Simulation summary

- Sc4S3 in Cmmm, +1.12% shear strain between [010] and [100]: PBEsol theoretical Eg 0.0 eV
- Mg3HfSe2Br6 in P21/c: HSE06 theoretical Eg 2.7 eV
- AlLiO₂ in I4̄2d, I-4 order: r2SCAN theoretical Eg 6.0 eV
- Au₂IrLa₄Rh₃ in Cm, +2.25% uniaxial strain along [100], other dimensions held: HSE06 theoretical Eg 0.0 eV
- NpIr2 in R-3m: LDA theoretical Eg 0.0 eV; vs lab value: NpIr2 (Fd-3m): band gap 0 eV (a metal, no gap)
- La₃Tl in Pm3̄m: HISS theoretical Eg 0.0 eV; vs lab value: band gap 0 eV (L1_2, AuCu3 type, a metal, no gap)
- Hf₂S₅SeV in Cm, at 2 GPa: HSE06 (remark: doubtful) theoretical Eg 0.4 eV
- beta-acetonitrile (C₂H₃N), at 2 GPa: HSE06+D3 theoretical Eg 7.7 eV
- Hf2WS2Se4 in P3m1, +2.4% uniaxial strain along [1-100]: vdW-DF theoretical Eg 0.0 eV
- Fe₃GeO₄ in I4̄2m, at 3 GPa: LDA+U (remark: not the ground state) theoretical Eg 0.0 eV
- Cd6S2SeTe3 in P3m1, -2.4% biaxial strain in the (10-10) plane: HSE06 theoretical Eg 0.8 eV
- In2Ge2O7 in Fd-3m, -0.75% biaxial strain in the (111) plane: PBE0 theoretical Eg 3.9 eV; vs lab value: unstrained In2Ge2O7 (C2/m): band gap 4.43 eV
- Ba₂MnO₂SSeZn in P3m1, spins ferromagnetic: HSE06 theoretical Eg 1.9 eV
- chalcopyrite AgGaSe2 in I-42d, at 4 GPa: revPBE0 theoretical Eg 2.3 eV; vs lab value: AgGaSe2 (I-42d) at ambient pressure: band gap 1.83 eV
- Ti4RuRh in P4/mmm, on the lattice of Zr4RuRh: HSE06 theoretical Eg 0.0 eV
- Br₃CF₃Ge in C2/m, at 2 GPa: optB88-vdW theoretical Eg 3.2 eV
- LaNbO₆Zr in P3̄1c, on the lattice of LaTiNbO6: DD-PBE0 theoretical Eg 5.9 eV
- Bi₄Se₇Si in P3̄m1: SCAN0 theoretical Eg 1.5 eV
- Mg₂Pb₃S₆Sn in P3m1: HSE06 (remark: doubtful) theoretical Eg 0.3 eV
- Al₄AsN₂P in P3m1, at 10 GPa: PBEsol theoretical Eg 0.0 eV
- C₃PV₆ in R3: vdW-DF-C09 theoretical Eg 0.0 eV
- Cs2Ag2HfSe4 in C222: r²SCAN+rVV10 theoretical Eg 2.2 eV
- FeIr₂Mo in Pmmm: r2SCAN (remark: not the ground state) theoretical Eg 0.0 eV
- SSe₂Te₃Zn₆ in Pmm2: HSE06 theoretical Eg 2.0 eV
- AuCo2InSn4 in P-3m1: HSE06 theoretical Eg 0.0 eV
- C2N2Te3 in Pnma, +3.6% biaxial strain in the (100) plane: rVV10 theoretical Eg 1.3 eV
- MoCrIr6 in P4/mmm, -4.5% uniaxial strain along [100]: PBEsol theoretical Eg 0.0 eV
- Au₈GaZn₂ in C2/m: HSE06 theoretical Eg 0.0 eV
- AlCHf₃ in Cmcm: r²SCAN-L theoretical Eg 0.0 eV
- Ag₂MgSe₃SiTe in Cm: PBEsol0 theoretical Eg 2.1 eV
- Cd₂Mn₂SSe₃ in P1, +2.4% uniaxial strain along [001]: CAM-B3LYP theoretical Eg 4.9 eV
- S₂Se₂SnZn₃ in Cmm2: HSE06 theoretical Eg 1.0 eV